Calculated properties

1. (110)-oriented D03 TaW3 surface, 9.0 Å film: GGA-PBEsol mean nearest-neighbour (NN) spacing 2.684 Å, film thickness measured between the outermost atomic centers 6.762 Å, minimum distance between any two atoms 2.655 Å
2. Zn3Al2SnO8 in Cm, point defect Ga_{Al} (site 2 of 2), 1 in 4: SevenNet-l3i5 (machine-learned potential) substitution energy E_sub 2.82 eV
3. PtCu in R-3m, (10-11) surface, 4.6 Å film: r²SCAN near-Fermi-level density of states (DOS, window half-width ≈ 0.2 eV) 0.747 states/eV per atom
4. Ge2SeS, freestanding sheet: GGA-PBE E_vac − E_CBM 3.36 eV
5. Sr2SnS4 in Ama2, neutral point defect V_{Sr} (7-fold site), 28-atom cell, from the pure elements: GGA-PBEsol ΔE_f 6.08 eV
6. SiGe in Imm2: GFN1-xTB (tight binding) calculated largest eigenvalue gap in the neighborhood of the Fermi level 0.267 eV, calculated HOMO-LUMO energy gap ΔE_HL 0.267 eV [measured: Si0.5Ge0.5 (alloy, amorphous): optical gap 1.45 eV (film, hydrogenated a-Si,Ge:H, about 50 at.% Ge, glow discharge, Tauc plot)]
7. (10-10)-oriented MoAl5 surface in P6_322, 12.7 Å film: MACE-MPA-0 (machine-learned potential) surface energy per unit area 1.94 J/m²
8. ilmenite-type CaSnO3: DFT-LDA calculated bandgap 3.01 eV [measured: band gap 4.4 eV (powder, optical absorption)]
9. (100)-oriented Fe3Co2Pt surface in P2/m, 6.3 Å film: GGA-PBEsol magnetic moment per atom 2.11 μB per atom
10. (110)-oriented zinc blende AlAs surface, 6.1 Å film: GGA-PBEsol ionisation energy 5.38 eV [measured: AlAs (F-43m): ionisation energy 6 eV]
11. Ga4Al2N5P in P3m1: PET-MAD-S 1.6 (machine-learned potential) incompressibility 166 GPa
12. (010)-oriented In3GaP4 surface in Cm, 8.2 Å film: r2SCAN+rVV10 ionisation energy 5.51 eV
13. L12 Fe3Pt in Pm-3m, (111) surface, 8.6 Å film: GGA-PBE magnetic moment per atom 2.19 μB per atom
14. Sn3Ge2SiN8 in Imm2, point defect Ga_{Ge}, 1 in 4: GGA-PBEsol (remark: doubtful: it includes the strain energy of another functional's geometry) substitution energy E_sub 0.57 eV
15. ScSbSeTe2, neutral point defect Se_{Sb} in a sheet, 35-atom cell, from the pure elements: r2SCAN+rVV10 (remark: doubtful: it includes the strain energy of another functional's geometry) ΔE_f 1.74 eV
16. WMo3Te8 in Imm2: rev-vdW-DF2 calculated largest eigenvalue gap in the neighborhood of the Fermi level 0.725 eV, calculated HOMO-LUMO energy gap ΔE_HL 0.725 eV
17. hexagonal WC in P-6m2, under -3% of biaxial strain in the (0001) plane: LAK near-Fermi-level density of states (DOS, window half-width ≈ 0.4 eV) 0.109 states/eV per atom
18. delafossite PdCoO2 in R-3m, (10-10) surface, 5.8 Å film: r²SCAN surface energy per unit area 2.39 J/m²
19. BaSrTi2O6 in P4mm, point defect Fe_{Ti} (6-fold site), 1 in 6: GGA-PBE substitution energy E_sub 6.37 eV
20. RuIr3O8 in Cmmm, neutral point defect V_{Ir} (site 2 of 2), 24-atom cell: GGA-PBEsol near-Fermi-level density of states (DOS, window half-width ≈ 0.4 eV) 0.550 states/eV per atom
21. 1T-HfSe2, freestanding sheet, 4 layers: PBE0@PBE E_vac − E_CBM 4.46 eV
22. SnGeSi2O8 in Pm, F substituting for O (site 4 of 8), 12.5% F: r²SCAN a 4.640 Å, b-axis length 2.912 Å, c-axis length 9.384 Å, avg. dopant–NN distance (3 neighbors) 2.181 Å, relative change in volume per atom 13.43 %
23. WMo2S4Se2 in Cm, sheet, 1 layer: PBE+D3(BJ) cleaving energy 0.54 J/m²
24. Hg2AsI in R3m: GGA-PBEsol ΔH_f -0.13 eV atom⁻¹
25. (101)-oriented CoNiSi4 surface in P4/mmm, 6.2 Å film: DFT-LDA (remark: doubtful) near-Fermi-level density of states (DOS, window half-width ≈ 0.2 eV) 0.221 states/eV per atom
26. Sn5GeSi2 in Cm: SevenNet-l3i5 (machine-learned potential) Hill shear modulus 18.16 GPa, aggregate Young's modulus Y (VRH) 48.41 GPa, highest Gamma-point phonon wavenumber of the calculated cell 295.9 cm^-1, E_mix (ref. Ge3Si and Sn3Si, both R3m) 0.341 meV per atom, Poisson's ratio (Hill) 0.333, empirically predicted hardness H_V 2.741 GPa
27. BiInSe3 in R3m, freestanding sheet, 1 layer: PBEsol+D3(BJ) (remark: doubtful: it includes the strain energy of another functional's geometry) ΔH_f -0.31 eV atom⁻¹
28. (100)-oriented rutile SnO2 surface, 9.7 Å film: revPBE+D3(BJ) (remark: doubtful: it includes the strain energy of another functional's geometry) surface energy per unit area 1.49 J/m²
29. Cd4Hg4Te3SSe4 in R3m: GGA-PBE ΔH_f -0.35 eV atom⁻¹
30. Sc5InN6 in Cmmm, (010) surface, 20.5 Å film: GGA-PBE calculated bandgap 0.35 eV
31. (11-20)-oriented Co2NiSi6 surface in P-3m1, 7.5 Å film: GGA-PBE vacuum work function 4.84 eV
32. (0001)-oriented C40 TaGe2 surface, 4.5 Å film: GGA-PBEsol mean nearest-neighbour (NN) spacing 2.627 Å, film thickness measured between the outermost atomic centers 2.513 Å, minimum distance between any two atoms 2.627 Å